Calculated properties

With PET-OMAD-S (machine-learned potential), we obtain for Ge11C (Cm) a volume per atom of 21 Å³ per atom.

Calculations on tetragonal BaTiO3 (P4mm) (-2% biaxial strain in the (110) plane) with MACE-MPA-0+D3(BJ) (machine-learned potential) yield a volume per atom of 13 Å³ per atom. Experimentally, unstrained BaTiO3 (P4mm) has a volume of 12.86 Å³/atom (diffraction).

Calculations on chromium disilicide (P6422) (uniaxially strained by -2.4% along [0001]) with rSCAN yield a volume per atom of 12 Å³ per atom. Experiment gives unstrained CrSi2 (P6422) a volume of 12.02 Å³/atom (diffraction).

Calculations on ordered Mg0.25Zn0.75O (I-42m) (+3% (100) biaxial strain) with rigid-ion Morse (force field) yield a volume per atom of 12 Å³ per atom.

With PET-OMat-S (machine-learned potential), we obtain for Ti7NiSi8 (Cm) a volume per atom of 15 Å³ per atom.

With GGA-PBEsol, we obtain for AgCuMn2As2 (Pmm2) a volume per atom of 15 Å³ per atom.

Calculations on TaAsI (P3m1) with PBE+D3(BJ) yield a volume per atom of 23 Å³ per atom.

With GGA-PBEsol, we obtain for VTiSi (F-43m) a volume per atom of 17 Å³ per atom.

Calculations on MgCd2Te3 (P3m1) (-1.2% uniaxial strain along [11-20]) with MACE-MPA-0 (machine-learned potential) yield a volume per atom of 36 Å³ per atom.

With PET-OMat-S (machine-learned potential), we obtain for cubic Laves phase TiCo2 a volume per atom of 12 Å³ per atom. When it is measured, the volume is 12.55 Å³/atom (diffraction).

With GGA-PBEsol, we obtain for WVGeSi3 (Cm) a volume per atom of 13 Å³ per atom.

With GGA-PBEsol, we obtain for rock-salt rubidium bromide (Fm-3m) (uniaxially strained by -2% along [001]) a volume per atom of 40 Å³ per atom. Experiment gives unstrained RbBr (Fm-3m) a volume of 40.65 Å³/atom (diffraction).

Calculations on MoCoP2 (P-3m1) with MACE-MPA-0 (machine-learned potential) yield a volume per atom of 13 Å³ per atom.

With PET-OMat-S+D3(BJ) (machine-learned potential), we obtain for zinc telluride (-1% (111) biaxial strain) a volume per atom of 28 Å³ per atom. Measurements on unstrained ZnTe (F-43m) find a volume of 28.08 Å³/atom (diffraction).

With PET-OMAD-S (machine-learned potential), we obtain for SrSn2Si2 (P-3m1) (+0.75% uniaxial strain along [0001]) a volume per atom of 26 Å³ per atom.

Calculations on wurtzite AlP (P63mc) with PET-MAD-S 1.6+D3(BJ) (machine-learned potential) yield a volume per atom of 20 Å³ per atom.